First-principles data

Calculations on a two-dimensional (2D) nanosheet of C2CuN2Se2 (at the lattice parameters of CuC2N2S2) with r2SCAN+SOC yield an average DOS within approximately ±0.2 eV of the Fermi level of 0.397 states/eV per atom. Calculations on ordered Sr0.5Ca0.5HfO3 [P4/mmm] with DFT (PBE) (remark: doubtful: it includes the strain energy of another functional's geometry) yield a formation energy from the elements of -3.24 eV/atom. With HSE06@PBE, we obtain for Al3As4B [P-4m2] a calculated Eg^dir of 1.603 eV. With DFT (PBE), we obtain for ordered Sn0.25Ge0.75O2 [Cmmm] (-4.5% strain along [001], no Poisson relaxation) a static relative permittivity of 15.0. Calculations on Ge3PbSi2 [Cm] with DFT (PBEsol) yield an average DOS within approximately ±0.4 eV of the Fermi level of 0.102 states/eV per atom. Calculations on Co3FeHfNi3 [P4mm] with PET-OMat-S (machine-learned potential) yield an average volume per atom of 12.0 Å³ per atom. With r2SCAN meta-GGA, we obtain for ordered Ge0.75Si0.25 [P63mc] a formation energy from the elements of 0.02 eV/atom. Calculations on Cu2PtRh [R3m] with SevenNet-l3i5 (machine-learned potential) yield a Voigt–Reuss–Hill shear modulus of 60.64 GPa, a VRH Young's modulus of 164.8 GPa, a C11 of 316.5 GPa, a C12 of 170.6 GPa, a C13 of 124.2 GPa and a C33 of 291.2 GPa. With DFT (PBEsol), we obtain for wurtzite beryllium telluride (uniaxially strained by +0.75% along [11-20]) an average volume per atom of 22.2 Å³ per atom. Calculations on CaFH3Hg [Amm2] with r2SCAN meta-GGA (remark: doubtful: it includes the strain energy of another functional's geometry) yield a formation energy from the elements of -0.74 eV/atom. Calculations on Co2Ge4InLa4 [C2/m] with DFT (PBE) yield a cell parameter a of 16.23 Å, a unit-cell parameter b of 4.393 Å, a unit-cell parameter c of 7.397 Å and a lattice angle β of the conventional cell of 107.3 deg. With DFT (PBE), we obtain for a two-dimensional (2D) nanosheet of In6S2Se3Te a calculated energy band gap of 1.48 eV. Calculations on beta-magnesium arsenide [P-3m1] with r2SCAN meta-GGA yield a formation energy from the elements of -0.77 eV/atom. In experiments on Mg3As2 (phase not stated), the formation enthalpy is -88.8 kcal/mol (298 K). Calculations on WCrO6 [P4/mmm] with PET-OMat-S (machine-learned potential) yield a C44 of 57.48 GPa. Calculations on a two-dimensional (2D) nanosheet of Bi5SbTe9 (biaxial strain ε∥ = -0.5%) with HSEsol yield a calculated Eg^dir of 1.564 eV. With PET-OMAD-S (machine-learned potential), we obtain for PbSe2Zn [P3m1] (at a pressure of 1 GPa) an average volume per atom of 28.3 Å³ per atom. Calculations on CsSrF3 [Pm-3m] with DFT (PBEsol) yield a CBM effective mass of 0.46 m_0. Calculations on AgPt [Pm-3m] with DFT (PBEsol) (remark: doubtful) yield an average DOS within approximately ±0.2 eV of the Fermi level of 0.884 states/eV per atom. With r2SCAN meta-GGA, we obtain for fluorite-type cobalt disilicide [Fm-3m] (uniaxially strained by -1.5% along [110]) an average DOS within approximately ±0.2 eV of the Fermi level of 0.313 states/eV per atom and a Fermi velocity averaged over the Fermi surface of 7.959 10⁵ m/s. Calculations on HLiO6Ta2 [R3] with PBE0@PBE yield a calculated energy band gap of 5.96 eV. With PET-MAD-S 1.6 (machine-learned potential), we obtain for L12 lanthanum tristannide [Pm-3m] a polycrystalline P-wave velocity of 3.156 km/s, an isotropic aggregate VS of 1.651 km/s and a Debye temperature from elastic wave velocities of 182.8 K. As measured, it has a Debye temperature of 205 K (calorimetric, experimental value quoted from Bucher et al.). With WC, we obtain for GeO4Zr [Cmmm] (uniaxially strained by +1% along [010]) an average volume per atom of 11.3 Å³ per atom. Measurements on unstrained GeO4Zr (I41/a) find a volume of 10.41 Å³/atom (diffraction). With r2SCAN+rVV10, we obtain for Fe2SSe [P-6m2] an average volume per atom of 13.1 Å³ per atom. With DFT (PBE), we obtain for Ga4P2AsSb [Cm] a formation energy from the elements of -0.29 eV/atom. Calculations on RhCo2 [C2/m] (-2% uniaxial strain along [010]) with PET-OMat-S (machine-learned potential) yield an average volume per atom of 11.8 Å³ per atom. Calculations on Al2Ga [Immm] with PET-MAD-S 1.6 (machine-learned potential) yield a formation energy from the elements of 0.05 eV/atom. With DFT (PBEsol), we obtain for B3 zinc oxide an average volume per atom of 11.8 Å³ per atom. As measured, ZnO (P63mc) has a volume of 11.80 Å³/atom (diffraction). Calculations on a two-dimensional (2D) nanosheet of GST124 with DFT (PBE) (remark: doubtful) yield an IP of 4.51 eV. Calculations on AuMgPd6 [P4/mmm] ((110) plane strained biaxially by +4.5%) with DFT (PBEsol) yield an out-of-plane strain ε⊥ for the (110) orientation of -3.209 %. Calculations on NbO5W [I4mm] with DFT (PBEsol) yield an average DOS within approximately ±0.2 eV of the Fermi level of 0.269 states/eV per atom. Calculations on CrN2Zr [P4/mmm] ((001) plane strained biaxially by +2.25%) with DFT (PBE) yield an average DOS within approximately ±0.2 eV of the Fermi level of 0.392 states/eV per atom, a Fermi velocity averaged over the Fermi surface of 5.204 10⁵ m/s, a spin polarisation near the Fermi level of 34.59 %, a maximum local spin moment of 2.899 Bohr magnetons, a strain energy of 15.82 meV/atom and a mean in-plane normal stress in the tension-positive convention of 9.746 GPa. Calculations on CdO4Sn3 [P4mm] with DFT (PBEsol) yield a calculated energy band gap of 0.40 eV.